Calculated properties

Sr₄MgAg (P4/mmm) (in the Ca₄MgAg lattice) was studied in r2SCAN+SOC, where its calculated electronic band gap equals 0.00 eV.
Within HSE06, YScInN₃ (P3m1) ((0001)-plane biaxial strain: -2%) is found to have a calculated electronic band gap of 2.01 eV.
Within N12, Hf₂Si₂SeS (P4mm) (in the Hf₂Ge₂SeS lattice) is found to have a calculated electronic band gap of 0.00 eV.
Within rev-vdW-DF2, Ga₃AlAsP₃ (Pmm2) is found to have a calculated electronic band gap of 1.40 eV.
stannite Cu₂CoSnS₄ was studied in r2SCAN+rVV10 (remark: not the ground state), where its calculated electronic band gap equals 0.22 eV.
Experiment gives YB2 (phase not stated) a band gap of 0 eV (metallic, no gap). Within HSE03, YB₂ (I4/mmm) is found to have a calculated electronic band gap of 0.00 eV.
Within HSE12s, NiPd₂In₃ (P3̄m1) is found to have a calculated electronic band gap of 0.00 eV.
In the lab, TiO2 (TiO2(B)) shows a band gap of 3.0 eV (n-type). fluorite TiO₂ was studied in HSE06, where its calculated electronic band gap equals 2.65 eV.
MgZnSSe (R3m) (+3% biaxial strain in the (10-10) plane) was studied in HSEsol, where its calculated electronic band gap equals 2.28 eV.
atokite (Pd₃Sn) ((001)-plane biaxial strain: +3.6%) was studied in vdW-DF2, where its calculated electronic band gap equals 0.00 eV.
Within r2SCAN+D3(BJ), TiSnS₄ (P3̄m1) ((0001)-plane biaxial strain: +1.5%) is found to have a calculated electronic band gap of 0.64 eV.
Within HSE06, Cs₂NaInI₄ (P2/m) ((001)-plane biaxial strain: +2%) is found to have a calculated electronic band gap of 3.42 eV.
NaCaHgSb (F4̄3m) was studied in HSE06, where its calculated electronic band gap equals 0.68 eV.
In₃Ga₂AsSb₄ (R3m) (-0.75% uniaxial deformation along [0001]) was studied in LDA, where its calculated electronic band gap equals 0.00 eV.
MgSnF₆ (Fm3̄m) (P = 4 GPa) was studied in LDA, where its calculated electronic band gap equals 5.21 eV.
Within evGW0@r2SCAN, Ca₃STe₂ (P3̄m1) is found to have a calculated electronic band gap of 3.23 eV.
Within r2SCANh, CaGeO₃ (Cmcm) (in the CaSnO₃ lattice) is found to have a calculated electronic band gap of 2.78 eV.
Within TPSS, Cu₄S₃O (I4̄2m) is found to have a calculated electronic band gap of 0.00 eV.
Mg₂ScAg₃ (P4/mmm) was studied in HSE06, where its calculated electronic band gap equals 0.00 eV.
Experiment gives ScNbO4 (monoclinic wolframite-type, P2/c) a band gap of 4.8 eV (powder, UV-vis diffuse reflectance). ScNbO4 (I41/a) was studied in GW (G0W0 from PBEsol), where its calculated electronic band gap equals 5.04 eV.
Within r2SCAN, Sr₃BAsO₃ (P6₃/mmc) is found to have a calculated electronic band gap of 2.48 eV.
Within HSE06, In₂Ga₂Al₂SbAs₅ (P1) is found to have a calculated electronic band gap of 1.20 eV.
Within optB88-vdW, ScPt₂Ga (P6₃/mmc) is found to have a calculated electronic band gap of 0.00 eV.
Within r2SCAN+rVV10, NiAgTe (F-43m) is found to have a calculated electronic band gap of 0.00 eV.
antiperovskite Sr3SnO (Pm-3m) was studied in r2SCAN0, where its calculated electronic band gap equals 0.87 eV.
Zn₂Ga₃AlO₈ (R3̄m) ((0001)-plane biaxial strain: +3%) was studied in DD-RSH-CAM, where its calculated electronic band gap equals 5.93 eV.
Sc3NiCu2 (Cmmm) (at 8 GPa) was studied in HSE06, where its calculated electronic band gap equals 0.00 eV.
ZnSiO₃ (R32) was studied in PBEsol, where its calculated electronic band gap equals 3.24 eV.
Ba₄SbCl₅ (Immm) (in the Ba₄AsCl₅ lattice) was studied in DD-PBE0, where its calculated electronic band gap equals 2.55 eV.
Within HSE06, Cs2NaTaSe4 (I-42m) is found to have a calculated electronic band gap of 2.94 eV.
Experiment gives BAs (cubic, F-43m) a band gap of 1.81 eV. Within PBEsol, wurtzite BAs (P63mc) is found to have a calculated electronic band gap of 1.02 eV.
Within vdW-DF-C09, Hf2ZrMoSe8 (C2/m) (remark: not the ground state) is found to have a calculated electronic band gap of 0.00 eV.